1. Th2S3 (Pnma): MS2 lattice parameter a 10.818 Å, cell length b 3.903 Å, c-axis length 10.859 Å; vs experiment: a = 10.99, b = 3.96, c = 10.85 Å (diffraction, on the paper's own axes)
2. orthorhombic lithium caesium sulphate (CsLiSO₄) (Pnma): r²SCAN+rVV10 lattice parameter a 8.480 Å, cell length b 5.422 Å, c-axis length 9.529 Å; vs experiment: a = 8.809, b = 5.449, c = 9.444 Å (diffraction, on the paper's own axes)
3. hexagonal graphite (carbon): DFT (LDA) lattice parameter a 2.445 Å, c-axis length 6.651 Å; vs experiment: a = 2.461, c = 6.707 Å (graphite (A9))
4. orthorhombic NaB₁₅ (Imma): vdW-DF2 lattice parameter a 5.871 Å, cell length b 10.301 Å, c-axis length 8.545 Å; vs experiment: a = 5.847, b = 10.298, c = 8.415 Å (diffraction, on the paper's own axes)
5. cubic caesium lead chloride (Pm-3m): rev-vdW-DF2 lattice parameter a 5.656 Å; vs experiment: a = 5.605 Å (diffraction)
6. rhombohedral tetraboron carbide: PBE0 lattice parameter a 5.616 Å, c-axis length 12.043 Å; vs experiment: a = 5.596, c = 12.07 Å (polycrystal, fibers made from carbon fiber, average of several samples, X-ray diffraction)
7. hexagonal PtPb: OFR2 lattice parameter a 4.303 Å, c-axis length 5.485 Å; vs experiment: a = 4.258, c = 5.467 Å (anti-NiAs type, 298 K)
8. C54 titanium disilicide (Fddd): PBE0 lattice parameter a 4.769 Å, cell length b 8.212 Å, c-axis length 8.464 Å; vs experiment: a = 4.8, b = 8.27, c = 8.55 Å (quoted from Rosenkranz and Frommeyer, on the paper's own axes)
9. hexagonal tantalum diboride: rev-vdW-DF2 lattice parameter a 3.092 Å, c-axis length 3.319 Å; vs experiment: a = 3.078 Å (hexagonal)
10. rock-salt AgF (Fm-3m): B3LYP lattice parameter a 5.055 Å; vs experiment: a = 4.93 Å (NaCl type)
11. orthorhombic molybdic anhydride: r²SCAN0 lattice parameter a 14.474 Å, cell length b 3.650 Å, c-axis length 3.903 Å; vs experiment: a = 3.958, b = 13.864, c = 3.698 Å (orthorhombic layered alpha, powder XRD, on the paper's own axes)
12. orthorhombic aluminum chloride oxide (AlOCl) (Pmmn): DFT-r2SCAN lattice parameter a 3.148 Å, cell length b 3.620 Å, c-axis length 8.085 Å; vs experiment: a = 3.61, b = 3.62, c = 7.67 Å (diffraction, on the paper's own axes)